Computed values

Calculations on Ti₂ZrMoS₈ (P2/m, No. 10) with rVV10 yield an atomic volume of 20.1 Å3/atom.

With HLE17, we obtain for phosphorus(III) fluoride (Ama2, No. 40) a median photon energy of the optical transitions of 13.27 eV.

With vdW-DF, we obtain for Cd₂HgSe₃ (Imm2, No. 44) an atomic volume of 31.1 Å3/atom.

Calculations on Sc2AsSb (R-3m) (+1.5% biaxial strain in the (10-10) plane) with mBEEF yield an atomic volume of 23.3 Å3/atom.

With r²SCAN, we obtain for MnNiGa₄ (P4/mmm, No. 123) a density of electronic states g(E) within roughly 0.2 eV on either side of the Fermi level of 0.442 states/eV per atom, a DOS spin polarization near EF of -7.75 % and a maximum local spin moment of 3.425 Bohr magnetons.

With rMS-RPBEl, we obtain for MnCo2B4 (Immm) (spins up-up-down-down) a maximum local spin moment of 1.704 Bohr magnetons.

Calculations on metallic silver (biaxial ε∥ = -0.75%, (111) plane) with LDA yield a calculated bandgap of 0.00 eV. Experimentally, unstrained Ag (Fm-3m) has a band gap of 0 eV (a metal, no gap).

Calculations on Pb₂NbO₄ (I4/mmm, No. 139) with r²SCAN (remark: doubtful) yield a lattice parameter c of 13.19 Å.

Calculations on K₃CrO₈ (I4̄2m, No. 121) with vdW-DF2 yield a net magnetic moment μ of 0.08 μB/atom.

Calculations on Zr2Si (I4/mcm) (+2.4% uniaxial strain along [110]) with GGA-PBEsol yield a density of electronic states g(E) within roughly 0.2 eV on either side of the Fermi level of 0.526 states/eV per atom, a strain energy of 6.331 meV atom⁻¹ and an applied uniaxial stress (σ > 0 for tension) of 4.707 GPa.

Calculations on Zn4P2BrCl (I-4) with HSE yield a calculated bandgap of 2.87 eV.

With r²SCAN, we obtain for Pb₆CdSTe₆ (R3m, No. 160) (+1% biaxial strain in (0001), no Poisson relaxation) a strain energy of 1.928 meV atom⁻¹ and a mean in-plane normal stress in the tension-positive convention of 0.982 GPa.

With MACE-MPA-0 (machine-learned potential), we obtain for Ni6CuGe (P-6m2) a C44 of 50.07 GPa, a Poisson's ratio νH in the Hill approximation of 0.337, a longitudinal sound velocity vl (polycrystalline) of 5.345 km/s, a shear sound speed (polycrystalline) of 2.651 km/s and a θD^el of 395.4 K.

With BEEF-vdW, we obtain for Ga₃AsTe₃ (R3m, No. 160) (under 1.5 GPa pressure) (remark: doubtful: it relaxed to a cell whose proportions differ from the given one's by over 8%) a density of electronic states g(E) within roughly 0.2 eV on either side of the Fermi level of 0.087 states/eV per atom.

Calculations on SrTa₇O₉ (P4/mmm, No. 123) with MACE-MPA-0 (machine-learned potential) yield an atomic volume of 13.0 Å3/atom.

With TASK, we obtain for PbB₂ZrO₆ (R3̄, No. 148) (remark: doubtful) an electron effective mass m* of 1.64 m₀.

With GGA-PBEsol, we obtain for Sr2PtNiO6 (R-3) a ΔHf of -1.61 eV/atom.

With HSE06+D3, we obtain for C2H8CdI2N4O2 (P21/c) a calculated smallest direct gap of 4.100 eV.

With HSE, we obtain for SmMn₂Ge₂ (I4/mmm, No. 139) a calculated bandgap of 0.00 eV.

With r²SCAN, we obtain for Cd₃HgS₂Te₂ (Pm, No. 6) a calculated bandgap of 0.17 eV.

Calculations on 4H-germanium (under +3% shear between [112̄0] and [11̄00]) with AM05 yield a calculated bandgap of 0.00 eV.

With RPA@r²SCAN, we obtain for Hf₄N₃ (C2/m, No. 12) a ΔHf of -1.54 eV/atom.

With GGA-PBEsol, we obtain for plutonium (Fddd, No. 70) (biaxial ε∥ = +3.6%, (010) plane) a density of electronic states g(E) within roughly 0.2 eV on either side of the Fermi level of 2.114 states/eV per atom, an average electron speed at the Fermi level of 2.394 10⁵ m/s, a strain energy of 53.79 meV atom⁻¹ and a mean in-plane normal stress in the tension-positive convention of 13.29 GPa.

Calculations on SiGe (P-6m2) (+0.75% biaxial strain in the (10-10) plane) with GLLB-SC yield a harmonic average of the effective mass of holes over crystal directions of 0.195 m₀.